{"formula": "rubidium manganese telluride (Rb2Mn3Te4)", "sg": "Ibam", "xc": "r2SCAN+rVV10", "atomic volume [A^3/atom]": 32.8}
{"formula": "lutetium zirconium oxide (Lu4Zr3O12)", "sg": "P-1", "xc": "r2SCAN+rVV10", "atomic volume [A^3/atom]": 12.7}
{"formula": "radium hafnium oxide (RaHfO3)", "sg": "Pm-3m", "xc": "HSE06", "atomic volume [A^3/atom]": 15.0}
{"formula": "galena (PbS)", "xc": "r2SCAN", "atomic volume [A^3/atom]": 26.7, "expt.": "volume = 26.06 Å³/atom (250 K, diffraction)"}
{"formula": "NiZr(BO3)2", "sg": "R-3", "xc": "r2SCAN+U", "atomic volume [A^3/atom]": 9.8}
{"formula": "K4Sr28Sn11Bi28 intermetallic", "sg": "P-4", "xc": "r2SCAN+rVV10", "atomic volume [A^3/atom]": 38.6}
{"formula": "cadmium zinc selenide (CdZnSe2)", "sg": "P-4m2", "xc": "r2SCAN+rVV10", "atomic volume [A^3/atom]": 25.3}
{"formula": "BaAg2SiTe4", "sg": "I-42m", "xc": "r2SCAN+rVV10", "atomic volume [A^3/atom]": 31.5}
{"formula": "SrTa2O6", "sg": "C2/m", "xc": "HSE06", "atomic volume [A^3/atom]": 14.7, "expt.": "SrTa2O6 (Pnma): volume = 13.12 Å³/atom (diffraction)"}
{"formula": "Ba2Zn2ClF7", "sg": "P2_1/m", "xc": "r2SCAN", "atomic volume [A^3/atom]": 15.8, "expt.": "volume = 15.92 Å³/atom (diffraction)"}
{"formula": "magnesium titanium sulfide (MgTi4S7)", "sg": "P-3m1", "xc": "r2SCAN+rVV10", "atomic volume [A^3/atom]": 18.0}
{"formula": "V3N", "sg": "P6322", "xc": "r2SCAN", "atomic volume [A^3/atom]": 11.4}
{"formula": "Sc2Fe intermetallic", "sg": "P-1", "xc": "r2SCAN", "atomic volume [A^3/atom]": 19.8}
{"formula": "magnesium platinum silicide (MgPtSi)", "sg": "Pnma", "xc": "r2SCAN", "atomic volume [A^3/atom]": 16.0}
{"formula": "AgCu2Cd2V3O12", "sg": "I4_1/a", "xc": "r2SCAN", "atomic volume [A^3/atom]": 11.8}
{"formula": "Ba4Ca2Si3O9(CN2)3", "sg": "C2/c", "xc": "PBE0", "atomic volume [A^3/atom]": 16.7}
{"formula": "barium calcium cerium phosphide (Ba3CaCe4P8)", "sg": "R-3m", "xc": "r2SCAN", "atomic volume [A^3/atom]": 28.1}
{"formula": "hafnium tin oxide (HfSnO4)", "sg": "P2/c", "xc": "r2SCAN", "atomic volume [A^3/atom]": 12.1}
{"formula": "nickel vanadium nitride (NiV2N3)", "sg": "P6_3/mcm", "xc": "r2SCAN", "atomic volume [A^3/atom]": 8.6}
{"formula": "bismuth tantalum oxide (BiTa3O10)", "sg": "Pmm2", "xc": "r2SCANh", "atomic volume [A^3/atom]": 14.2}
{"formula": "VBO4", "sg": "I-4", "xc": "r2SCAN+U", "atomic volume [A^3/atom]": 13.9}
{"formula": "BeSiO3", "sg": "R-3c", "xc": "r2SCAN", "atomic volume [A^3/atom]": 7.3}
{"formula": "Sn3Ge4Si", "sg": "Pmn2_1", "xc": "r2SCAN+rVV10", "atomic volume [A^3/atom]": 26.3}
{"formula": "Ni4SiO7", "sg": "P6_3", "xc": "r2SCAN+U", "atomic volume [A^3/atom]": 9.9}
{"formula": "CdTe2", "sg": "Pa-3", "xc": "r2SCAN+rVV10", "atomic volume [A^3/atom]": 30.8}
{"formula": "Y3PS3", "sg": "R3c", "xc": "r2SCAN", "atomic volume [A^3/atom]": 21.0}
{"formula": "Sn4SbTe7", "sg": "P-3m1", "xc": "r2SCAN+rVV10", "atomic volume [A^3/atom]": 32.1}
{"formula": "stannite-type CuZn2GaS4", "xc": "r2SCAN", "atomic volume [A^3/atom]": 19.1, "expt.": "volume = 19.03 Å³/atom (299 K, diffraction)"}
{"formula": "Hf3TeSe5", "sg": "P31m", "xc": "r2SCAN+rVV10", "atomic volume [A^3/atom]": 26.4}
{"formula": "scandium boride (ScB)", "sg": "Cmcm", "xc": "r2SCAN+rVV10", "atomic volume [A^3/atom]": 13.3}
{"formula": "cotunnite HfO2", "xc": "r2SCAN", "atomic volume [A^3/atom]": 9.9, "expt.": "HfO2 (P21/c): volume = 11.53 Å³/atom (diffraction)"}
{"formula": "copper titanium oxide (CuTiO3)", "sg": "Cc", "xc": "r2SCAN+U", "atomic volume [A^3/atom]": 10.3}